First-principles data

At the r²SCAN+D3(BJ) level, MgSn₅O₆ (Cm) shows a calculated Eg of 0.92 eV.
According to PBEsol, Hf₂Zr₂Si₃Ge (Pm) (-2.4% (001) biaxial strain) has a calculated Eg of 0.00 eV.
At the PBE+D3(BJ) level, GeSi₂O₆ (C222) (+1.6% uniaxial strain parallel to [001]) shows an elastic strain energy of 0.874 meV per atom and a uniaxial stress σ (positive in tension) of 1.266 GPa.
According to PBE, Cu₂InGaO₄ (P3̄m1) has a ΔEf of -1.19 eV per atom.
At the PBE level, ZrTiC (R3m) shows a ρλ perpendicular to the c-axis of 12.60 10⁻¹⁶ Ω m² and a bulk resistivity × MFP, c direction of 22.04 10⁻¹⁶ Ω m².
According to PBE, GdLaNi₄ (F4̄3m) has a near-Fermi-level density of states (DOS, window half-width ≈ 0.2 eV) of 0.495 states/eV per atom, a spin polarization around the Fermi energy of -9.11 % and a maximum local spin moment of 6.931 μ_B.
According to PBE, Sr₂TiRuO₆ (P4/mcc) has a near-Fermi-level density of states (DOS, window half-width ≈ 0.4 eV) of 0.384 states/eV per atom.
At the r²SCAN+rVV10 level, BP (boron phosphide) (P6₃/mmc) (remark: doubtful: the gap is so narrow that the bands may be crossed or inverted) shows a calculated minimum direct band gap of 0.274 eV. As measured, BP (F-43m) has a smallest direct gap of 4.25 eV (film, photo- and electroreflectance).
According to PBE, ZrWN2O2 (Cm) has a mh* (harmonic average over directions) of 0.869 m0.
At the optB88-vdW level, LiBaF₃ (lithium barium fluoride) (Pm3̄m) ([110]–[001] shear strain: +1.5%) shows an elastic strain energy of 0.534 meV per atom and a shearing stress (τ) of 0.843 GPa.
According to PBE+D3(BJ), ordered VS₁.₅Se₀.₅ (P6̄m2) (-1.5% (0001) biaxial strain) has a near-Fermi-level density of states (DOS, window half-width ≈ 0.4 eV) of 0.552 states/eV per atom, a spin polarization around the Fermi energy of -14.70 %, a maximum local spin moment of 0.699 μ_B, an elastic strain energy of 5.493 meV per atom and an average in-plane stress (tensile positive) of -3.164 GPa.
At the PBE level, Sn₃CGe₂ (I4̄m2) shows an average volume per atom of 24.9 Å^3/atom.
At the PBE level, Al₃AsSb₂ (Imm2) shows a lowest zone-centre optic mode frequency (negative when imaginary) of 66.15 cm^-1.
According to RPBE, MgO2 (R-3m) has an energy relative to the Pa3̄ phase of 57.69 meV per atom.
At the PET-OMat-S (machine-learned potential) level, B2 NiAl (Pm-3m) shows an average volume per atom of 12.0 Å^3/atom. As measured, it has a volume of 11.96 Å³/atom (diffraction).
According to PBEsol, HfSn₃O₈ (Cm) (at the lattice parameters of HfTi₃O₈) has a ⟨dNN⟩ of 1.926 Å and a d_avg (Sn site to first-shell neighbours) of 1.984 Å.